Task: estimate the vdW-DF-C09 result for a (001)-oriented BiGaO₃ surface (space group P2₁/c, No. 14) (7.5 Å slab).
Answer: electron affinity 2.64 eV

Task: estimate the r2SCAN result for a copper substitutional on zinc in SrPt₂ZnIn (space group I-4m2, No. 119) (1-in-5 replacement).
Answer: lattice constant a 4.261 Å, lattice constant c 11.72 Å, mean distance from the doped site to its 8 nearest neighbours 2.829 Å and change in volume per atom -0.536 %

Q: What does HSE06 give for SrCaMg₂Zn₂Ge₄ (space group C222, No. 21)?
A: The calculated band gap is 0.00 eV.

Task: estimate the HSEsol result for Ti5Rh3 (space group Im-3m).
Answer: density of states within about 0.4 eV of the Fermi level 0.853 states/eV per atom

Q: What does r2SCAN give for a palladium substitutional on copper (14-fold site) in Cu₁₇In₂ (space group R-3m, No. 166) (1-in-34 replacement)?
A: The density of states within about 0.4 eV of the Fermi level is 0.329 states/eV per atom.

Q: What does r2SCAN give for a hafnium substitutional on yttrium (13-fold site) in Y₆Co₂Zn (space group Immm, No. 71) (1-in-24 replacement)?
A: The density of states within about 0.4 eV of the Fermi level is 0.955 states/eV per atom.

Q: What does r2SCAN give for S substituting for As in CuGa3As2Te2 (space group P-4m2) (1 in 8) (remark: doubtful)?
A: The substitution energy is 0.49 eV.

Task: estimate the r2SCAN result for a (100)-oriented MgH₂OCl₂ surface (space group Pnma, No. 62) (13.2 Å slab).
Answer: surface energy 0.27 J/m2

Q: What does PET-MAD-S 1.6 (machine-learned potential) give for Y₂Cu₂Ga (space group C2/c, No. 15)?
A: The energy of formation is -0.42 eV/atom.

Q: What does OFR2 give for CdTiTeO₆ (space group P312, No. 149)?
A: The mean electron mass is 0.45 m_e.

Task: estimate the HSE03 result for MgBeSi₂AsP₃ (space group P1, No. 1).
Answer: calculated band gap 1.66 eV

Q: What does PBEsol give for a lead substitutional on silver in Ba₅Ag₂Sn (space group Fmmm, No. 69) (1-in-8 replacement)?
A: The density of states within about 0.4 eV of the Fermi level is 0.947 states/eV per atom.

Q: What does LDA give for a (11-20)-oriented Mg₂CdHgSe₄ surface (space group P3m1, No. 156) (10.7 Å slab)?
A: The calculated band gap is 1.25 eV.

Task: estimate the SevenNet-0 (machine-learned potential) result for a (001)-oriented Rh₅Pt₂ surface (space group I4/mmm, No. 139) (13.4 Å slab).
Answer: surface energy 1.37 J/m2

Task: estimate the PBEsol result for LaYBiSc₃O₉ (space group Cm, No. 8).
Answer: energy of mixing from LaY2Sc3O9 and LaBi2Sc3O9 in the Cm structure -2.311 meV/atom

Task: estimate the HISS result for a (10-10) film of Sc3Pt2Ga3 (about 12 Å thick (on the ordered crystal's own axes), with Ni for the outermost Pt).
Answer: density of states within about 0.2 eV of the Fermi level 0.508 states/eV per atom

Q: What does r2SCAN+rVV10 give for a (11-20)-oriented SrSnS₃ surface (space group R-3, No. 148) (6.8 Å slab)?
A: The ionization energy is 6.09 eV.

Q: What does r2SCAN give for YZr₅N₆ (space group C2/m, No. 12)?
A: The density of states within about 0.4 eV of the Fermi level is 0.286 states/eV per atom.

Q: What does HSE06 give for La₂Pt₂Au (space group P4/mbm, No. 127) (remark: doubtful)?
A: The density of states within about 0.2 eV of the Fermi level is 0.445 states/eV per atom.

In the lab, FePt (P4/mmm) shows a net moment of 1.7 μB/atom.
Task: estimate the PBEsol+SOC result for L10 iron platinum.
Answer: net moment 1.58 μB/atom

Q: What does r2SCAN+D3(BJ) give for a tellurium substitutional on bromine in Cs₂SnBr₂Cl₄ (space group I4/mmm, No. 139) (1-in-8 replacement)?
A: The net spin moment of the cell is 1 μB and the largest spin moment on one atom is 0.442 μB.

Q: What does PET-OMAD-S (machine-learned potential) give for a (10-10)-oriented Y₃Sb₂S surface (space group P-3m1, No. 164) (14.4 Å slab)?
A: The surface energy is 1.27 J/m2.

Q: What does PBEsol give for UIrSn (space group P-62m, No. 189)?
A: The density of states within about 0.2 eV of the Fermi level is 1.817 states/eV per atom, the spin polarisation near the Fermi level is 88.25 % and the largest spin moment on one atom is 1.866 μB.

Task: estimate the r2SCAN result for SrCa₃FePtO₈ (space group Amm2, No. 38).
Answer: net moment 0.29 μB/atom